{"compound": "hexagonal BaPd3Zn2", "space_group": "P6/mmm", "method": "DFT (PBEsol)", "energy of formation [eV per atom]": -0.62}
{"compound": "Ba4Mg3Sn20", "space_group": "R3m", "method": "r2SCAN meta-GGA", "energy of formation [eV per atom]": -0.26}
{"compound": "monoclinic AgHg3Te3I", "space_group": "Cm", "method": "HSE06+D3", "energy of formation [eV per atom]": -0.20}
{"compound": "RbBiF4", "space_group": "P4/mmm", "method": "r2SCAN meta-GGA", "energy of formation [eV per atom]": -2.74}
{"compound": "monoclinic potassium hexachlorohafnate", "space_group": "P2_1/c", "method": "r2SCAN meta-GGA", "energy of formation [eV per atom]": -2.27, "experiment": "K2HfCl6 (Fm-3m): formation enthalpy -1957 kJ/mol (298 K)"}
{"compound": "trigonal NaHg2InO4", "space_group": "P-3m1", "method": "r2SCAN meta-GGA", "energy of formation [eV per atom]": -0.91}
{"compound": "cubic perovskite NaMoO3", "method": "r2SCAN meta-GGA", "energy of formation [eV per atom]": -2.19}
{"compound": "hexagonal TaSeS", "space_group": "P6_3mc", "method": "r2SCAN+D4", "energy of formation [eV per atom]": -1.08}
{"compound": "monoclinic LiSbS2", "space_group": "Cc", "method": "r2SCAN meta-GGA", "energy of formation [eV per atom]": -0.75}
{"compound": "orthorhombic La2NiIrSi2", "space_group": "Imm2", "method": "r2SCAN+rVV10", "energy of formation [eV per atom]": -0.86}
{"compound": "triclinic KNa2PO4", "space_group": "P-1", "method": "r2SCAN+rVV10", "energy of formation [eV per atom]": -2.41}
{"compound": "CaCo2Si2", "space_group": "I4/mmm", "method": "DFT (PBEsol)", "energy of formation [eV per atom]": -0.68}
{"compound": "monoclinic ScTeBr", "space_group": "P2_1/m", "method": "r2SCAN+D4", "energy of formation [eV per atom]": -1.64}
{"compound": "cubic Laves phase YRh2", "method": "DFT (PBEsol)", "energy of formation [eV per atom]": -0.73, "experiment": "formation enthalpy -196.2 kJ/mol, or -0.6778 eV/atom (powder, direct synthesis calorimetry at 1473 K)"}
{"compound": "inverse perovskite rubidium auride oxide", "method": "r2SCAN meta-GGA", "energy of formation [eV per atom]": -0.75}
{"compound": "orthorhombic Na3Pd4As4", "space_group": "Pmmm", "method": "r2SCAN meta-GGA", "energy of formation [eV per atom]": -0.46}
{"compound": "tetragonal CsIF2", "space_group": "P4/mmm", "method": "r2SCAN+rVV10", "energy of formation [eV per atom]": -2.00}
{"compound": "triclinic AgNbMoO6", "space_group": "P1", "method": "PBE0", "energy of formation [eV per atom]": -1.91}
{"compound": "Zn4TeCl6", "space_group": "R3", "method": "r2SCAN+rVV10", "energy of formation [eV per atom]": -1.24}
{"compound": "cubic MnCoRuGe", "space_group": "F-43m", "method": "r2SCAN meta-GGA", "energy of formation [eV per atom]": -0.25}
{"compound": "trigonal CaBePH", "space_group": "P3m1", "method": "HSE06 hybrid DFT", "energy of formation [eV per atom]": -0.85}
{"compound": "trigonal Li5Al6F4", "space_group": "P-3m1", "method": "r2SCAN+rVV10", "energy of formation [eV per atom]": -1.69}
{"compound": "tetragonal CuBSe2", "space_group": "P-4m2", "method": "HSE06 hybrid DFT", "energy of formation [eV per atom]": -0.13}
{"compound": "B1 yttrium monotelluride", "method": "r2SCAN+rVV10", "energy of formation [eV per atom]": -1.54}
{"compound": "trigonal Ti6C2O", "space_group": "P-31m", "method": "r2SCAN meta-GGA", "energy of formation [eV per atom]": -1.11}
{"compound": "KCuSnSe3", "space_group": "P2221", "method": "HSE06 hybrid DFT", "energy of formation [eV per atom]": -0.66}
{"compound": "tetragonal MgRhH", "space_group": "P4/mmm", "method": "r2SCAN+rVV10", "energy of formation [eV per atom]": -0.45}
{"compound": "orthorhombic Pm3SnSe2", "space_group": "Immm", "method": "r2SCAN+rVV10", "energy of formation [eV per atom]": -1.76}
{"compound": "tetragonal Li8Y", "space_group": "I4/mmm", "method": "r2SCAN meta-GGA", "energy of formation [eV per atom]": 0.08}
{"compound": "tetragonal lithium hydroxide chloride", "space_group": "P4mm", "method": "vdW-DF-cx", "energy of formation [eV per atom]": -1.73}
{"compound": "cubic RhInSn", "space_group": "F-43m", "method": "r2SCAN meta-GGA", "energy of formation [eV per atom]": -0.41}
{"compound": "orthorhombic Ca5Al2Sb6", "space_group": "Pbam", "method": "r2SCAN meta-GGA", "energy of formation [eV per atom]": -0.95}